Calculated properties

Hf$_3$N$_2$O$_3$ (space group Cmcm), under uniaxial strain of -0.75% in the [100] direction by DFT (PBEsol) -> calculated E$_g$ (direct) 3.372 eV
rock-salt CaS (space group Fm-3m) by DFT (PBE) -> calculated E$_g$ (direct) 3.183 eV [expt.: smallest direct gap 5.3 eV]
VCrSe$_2$Te$_2$ (space group P-6m2), -1.5% equibiaxial strain in (0001) by rev-vdW-DF2 -> net magnetization 0.16 Bohr magnetons per atom
Ga$_3$CaSr$_2$Si$_3$H$_3$ (space group R3) by PET-OMat-S+D3(BJ) (machine-learned potential) (remark: without LO-TO splitting) -> highest-frequency Γ mode without LO–TO splitting 1139 1/cm
In$_4$ZnCdO$_8$ (space group F-43m) by MACE-MPA-0+D3(BJ) (machine-learned potential) -> mean atomic volume 13.6 Å3/atom
beta-trisilicon tetranitride, +2% equibiaxial strain in (0001) by RPBE (remark: doubtful) -> hole effective mass m$_h$* harmonically averaged over directions 1.225 m_0
CdSiN2 (space group P-6m2) by PBE+D3(BJ) -> formation energy from the elements 0.98 eV per atom
Ni$_6$PtFe (space group Pmm2) by EAM (force field) -> lowest ω$_{opt}$(Γ) (< 0 if imaginary) 95.63 1/cm
CsCdBr$_3$ (caesium cadmium bromide) (space group P6$_3$/mmc), strained +3.6% in shear between [11-20] and [1-100] by HSE06@PBE -> calculated band gap 3.96 eV [expt.: unstrained CsCdBr3 (P63/mmc): optical gap 4.1 eV (experimental value quoted from earlier work)]
SiGe (space group I2$_1$2$_1$2$_1$) by DFT (PBEsol) -> mean atomic volume 21.4 Å3/atom
InBN2 (space group R3), at 2.5 GPa by r2SCAN+D3(BJ) -> calculated band gap 0.25 eV
Li2O (space group Fm-3m) by LAK (remark: doubtful) -> lowest ω$_{opt}$(Γ) (< 0 if imaginary) 339.4 1/cm
Ti$_3$WN$_4$ (space group P-3m1) by DFT (r2SCAN) -> density of states N(E) averaged over approximately E$_F$ ± 0.2 eV 0.362 states/eV per atom
ZnCdSSe (space group P3m1) by PBE0@PBE -> calculated E$_g$ (direct) 2.169 eV [expt.: Cd0.5Zn0.5S0.5Se0.5 (wurtzite, P63mc): band gap 2.43 eV (film, 300 K, optical transmission)]
cubic trilithium bismuthide, under uniaxial strain of -1.5% in the [111] direction by LDA (VWN) -> m$_e$* 0.36 m_0
Ta$_2$Se$_5$ (space group Cmmm) by vdW-DF -> density of states N(E) averaged over approximately E$_F$ ± 0.2 eV 0.699 states/eV per atom
Sn$_2$CuCoTa$_2$ (space group P3m1) by PET-OMat-S (machine-learned potential) -> mean atomic volume 17.1 Å3/atom
W$_2$Ta$_2$Se$_3$STe$_4$, isolated sheet by DFT (PBE) -> EA 4.93 eV
Sn$_2$Pb$_2$Ti$_2$Zr (space group Fmmm) by PET-MAD-S 1.6 (machine-learned potential) (remark: without LO-TO splitting) -> highest-frequency Γ mode without LO–TO splitting 281 1/cm
BiI$_3$ (bismuth iodide) (space group P-31m) by PBE+D3(BJ) -> hole effective mass m$_h$* harmonically averaged over directions 1.285 m_0
SnMg$_2$GeO$_6$ (space group R3) by DFT (PBE) -> lattice parameter a 5.176 Å, c lattice constant 14.03 Å, density ρ 5.139 g/cm3, mean distance to the closest neighbouring atom 1.977 Å, shortest Ge nearest-neighbour distance 1.903 Å, longest Ge bond length in the first coordination shell 1.997 Å
In$_5$SbSe$_9$, isolated sheet by DFT (PBEsol) (remark: doubtful) -> ionization potential 5.56 eV
rutile-type zirconium oxide by mBJ -> calculated E$_g$ (direct) 4.600 eV [expt.: ZrO2 (monoclinic, P21/c): smallest direct gap 5.3 eV (electron energy loss spectroscopy)]
LuSi (lutetium monosilicide) (space group Cmcm) by PET-OMat-S (machine-learned potential) -> formation energy from the elements -0.79 eV per atom